Calculated properties

## Co4Cu (space group I4/m)
HSE06 results
remark: doubtful: it includes the strain energy of another functional's geometry
formation energy from the elements: 0.01 eV atom⁻¹

## Cd2HgZnS4 (space group I-42m, no. 121)
MACE-MPA-0 (machine-learned potential) results
formation energy from the elements: -0.56 eV atom⁻¹

## Fe14CoNi (space group I4/mmm, no. 139)
rSCAN results
formation energy from the elements: -0.06 eV atom⁻¹

## In7N2P3As2 (space group Cm, no. 8)
LDA results
remark: doubtful: it includes the strain energy of another functional's geometry
formation energy from the elements: -0.10 eV atom⁻¹

## LuScO3 (space group Pnma, no. 62)
vdW-DF-cx results
remark: doubtful: it includes the strain energy of another functional's geometry
formation energy from the elements: -3.78 eV atom⁻¹

## Ti2Sn (space group Pnma, no. 62)
SG4 results
remark: doubtful: it includes the strain energy of another functional's geometry
formation energy from the elements: -0.46 eV atom⁻¹

## Zr2TiPdTe8 (space group Pm, no. 6)
r2SCAN results
remark: doubtful: it includes the strain energy of another functional's geometry
formation energy from the elements: -0.78 eV atom⁻¹

## KAg3Cl6 (space group Cmmm)
PBEsol results
formation energy from the elements: -0.75 eV atom⁻¹

## WMo2Si6 (space group Fmmm)
HSE06 results
remark: doubtful: it includes the strain energy of another functional's geometry
formation energy from the elements: -0.49 eV atom⁻¹

## Pb4SSeTe2 (space group Cm)
PET-OMAD-S (machine-learned potential) results
formation energy from the elements: -0.44 eV atom⁻¹

## MgRh4Se8 (space group F-43m, no. 216)
HSE06 results
remark: doubtful: it includes the strain energy of another functional's geometry
formation energy from the elements: -0.64 eV atom⁻¹

## TaTi3Co12 (space group Immm, no. 71)
PET-OMat-S (machine-learned potential) results
formation energy from the elements: -0.19 eV atom⁻¹

## Cs4Cu3AgO4 (space group Fmm2, no. 42)
LDA results
formation energy from the elements: -1.03 eV atom⁻¹

## La2Pt8NiPd (space group P-6m2, no. 187)
r2SCAN results
formation energy from the elements: -0.77 eV atom⁻¹

## TiNb3C2As2 (space group P3m1, no. 156)
r²SCAN+rVV10 results
remark: doubtful: it includes the strain energy of another functional's geometry
formation energy from the elements: -0.89 eV atom⁻¹

## SrHgSn (space group P63mc, no. 186)
PET-MAD-S 1.6 (machine-learned potential) results
formation energy from the elements: -0.64 eV atom⁻¹

## MgCd2ZnO4 (space group Cm, no. 8)
r²SCAN+D3(BJ) results
formation energy from the elements: -1.69 eV atom⁻¹

## Ba2CdAsP (space group Ima2, no. 46)
HSE06 results
formation energy from the elements: -1.01 eV atom⁻¹

## Ti4Ru6Bi2SbAs (space group Cm, no. 8)
PET-OMAD-S+D3(BJ) (machine-learned potential) results
formation energy from the elements: -0.38 eV atom⁻¹

## Hf2ZrPt3Al3 (space group Amm2, no. 38)
PBEsol results
formation energy from the elements: -1.05 eV atom⁻¹

## NiAs-type ScTe
WC results
remark: doubtful: it includes the strain energy of another functional's geometry
formation energy from the elements: -1.22 eV atom⁻¹

## Mg2Pd (space group I4/mcm, no. 140)
LDA results
remark: doubtful: it includes the strain energy of another functional's geometry
formation energy from the elements: -0.53 eV atom⁻¹

## BaHfAs2 (space group P63/mmc, no. 194)
r2SCAN results
formation energy from the elements: -1.29 eV atom⁻¹

## Sc2SeS (space group R3m)
LDA results
remark: doubtful: it includes the strain energy of another functional's geometry
formation energy from the elements: -1.97 eV atom⁻¹

## Cu3Au-type MgPt3
PET-MAD-S 1.6 (machine-learned potential) results
formation energy from the elements: -0.62 eV atom⁻¹
measured: formation enthalpy = -178 kJ/mol (at 298 K, by solution calorimetry)

## V6Pd3NiAg2 (space group C2/m, no. 12)
MACE-MPA-0 (machine-learned potential) results
formation energy from the elements: 0.06 eV atom⁻¹

## Mo2PtPd6 (space group C2/m, no. 12)
PET-OMat-S (machine-learned potential) results
formation energy from the elements: -0.14 eV atom⁻¹

## SrYAuSe3 (space group P21/m)
PBEsol results
formation energy from the elements: -1.49 eV atom⁻¹

## MgSbTe2Br (space group C2/m, no. 12)
GAM results
formation energy from the elements: -0.45 eV atom⁻¹

## SrSO2 (space group Aea2, no. 41)
HSE06 results
remark: doubtful: it includes the strain energy of another functional's geometry
formation energy from the elements: -1.94 eV atom⁻¹

## Cu2NiAsS4 (space group I-42m, no. 121)
PBEsol results
formation energy from the elements: -0.25 eV atom⁻¹

## ZrSiSe4 (space group I41/a, no. 88)
PET-OMat-S (machine-learned potential) results
formation energy from the elements: -0.68 eV atom⁻¹